r²SCAN gives CaHf2N3 [Immm] a mass density of 9.88 g/cc, a cohesive energy of 6.67 eV/atom and a density of states at the Fermi energy of 0.193 per eV per atom.
PBEsol predicts that Ni2ZrSb [P63/mmc] (compare: mixture) has a GGA-PBEsol atomic volume of 15.50 Å³/atom and an E_f (PBEsol) of -0.616 eV/atom.
r²SCAN gives Pd5Ni4Ti2Lu [No. 123] an E_f of -0.55 eV/atom.
r²SCAN predicts that CsCl-type CuY has a magnetic moment per atom of 0.00 Bohr magnetons per atom.
r2SCAN, from the Fermi surface predicts that NiTa [No. 63] has an average unscreened plasma frequency of 3.61 eV.
r2SCANh gives Mo3Y2N6 [No. 193] an atomic volume of 11.7 Å³/atom.
r²SCAN predicts that Rh2Sb [No. 62] has an E_f of -0.36 eV/atom.
r2SCAN+rVV10 gives interstitial H in CaY2Sb2Te [I4/mmm] a binding energy E_b of one inserted H atom of -0.95 eV, a lattice volume expansion due to a single hydrogen interstitial of 0.4 Å³ and a M_tot(host cell + one H atom) − M_tot(host cell) of 0.00 Bohr magnetons.
r²SCAN predicts that Th25LaBa5P32 [No. 10] has a magnetic moment per atom of 0.00 Bohr magnetons per atom.
r2SCAN+rVV10 gives BiNa3O4 [No. 13] a shear modulus G of 47 GPa and an elastic modulus (E) of 116 GPa.
HSE06 (on a learned potential's structures, which DFT didn't relax again where its forces were small, with any size correction from that potential's own relaxations, and in HSE06's lattice) predicts that AlY3O6 [No. 62] (ion: Cu, by: interstitial, directions: 1) has an E_m (Cu_i, lowest-barrier path, HSE06) of 2.01 eV.
r²SCAN gives Sc3C2 [C2/m] an atomic volume of 16.0 Å³/atom.
DD-r2SCANH with spin-orbit coupling gives B6As [R-3m] a computed band gap of 3.55 eV. When it is measured, the band gap is 3.47 eV (0 K, photoluminescence at 8-294 K).
HSE06 predicts that Pd4Se [No. 114] has an atomic volume of 15.7 Å³/atom.
r²SCAN predicts that In3Y6O2 [No. 139] has an atomic volume of 24.6 Å³/atom.
the study of a defect (r2SCAN+rVV10, against HSE06's band edges, with one trapped carrier's self-interaction removed) predicts that an As-on-Se substitution in ordered BeTe0.5Se0.5 [No. 29] has an E_form (mid-gap Fermi level, growth conditions favoring the defect) of -0.20 eV.
r2SCAN+rVV10 predicts that MgCs2S3 [No. 2] has an atomic volume of 31.9 Å³/atom.
r²SCAN predicts that AlBeZnLiS4 [No. 82] has an E_f of -1.27 eV/atom.
r2SCAN+rVV10 gives a (101)-oriented surface of bismuthinite (Bi2S3) [No. 62] a γ_surf of 0.36 J/m^2.
a hydrogen-like model (on r2SCAN's band mass) predicts that a F-on-O substitution in Be4Zn3O7 [No. 173] (remark: a hydrogen-like estimate) has a HSE06 depth of the defect's deepest level from the nearer band edge of 0.08 eV and a dopant donor level below the CBM (HSE06) of 0.08 eV.
r²SCAN gives Ca4Re7O28 [C2/c] (remark: the magnetic order is undecided) a magnetic moment per atom of 0.03 Bohr magnetons per atom.
r²SCAN predicts that RuBa6O8 [No. 139] has an E_f of -2.54 eV/atom.
r²SCAN gives PbO2 [No. 61] a shear modulus G of 40 GPa and an elastic modulus (E) of 106 GPa.
r2SCAN+rVV10 gives Be3Se2S [No. 44] an E_f of -1.03 eV/atom.
r²SCAN predicts that Zn3Si7P6 [No. 217] has an atomic volume of 20.5 Å³/atom.
HSE06 gives zinc blende GeC a computed band gap of 2.39 eV.
r2SCAN+rVV10 predicts that BeSO4 [No. 155] has a magnetic moment per atom of 0.00 Bohr magnetons per atom.
r²SCAN predicts that CeLaN2 [No. 166] has an atomic volume of 17.4 Å³/atom.
r²SCAN predicts that SnRhF7 [No. 74] has an E_f of -2.23 eV/atom.
r²SCAN predicts that Ni3CaB2 [No. 191] has an E_f of -0.35 eV/atom.
r²SCAN gives RhScTe [No. 186] a mass density of 7.01 g/cc, an E_compound − E_competing phases of 290 meV per atom, a cohesive energy of 4.82 eV/atom and a density of states at the Fermi energy of 0.31 per eV per atom.
r²SCAN gives the (110) surface of Hf4ReOs3 [Im-3m] a γ_surf of 2.92 J/m^2.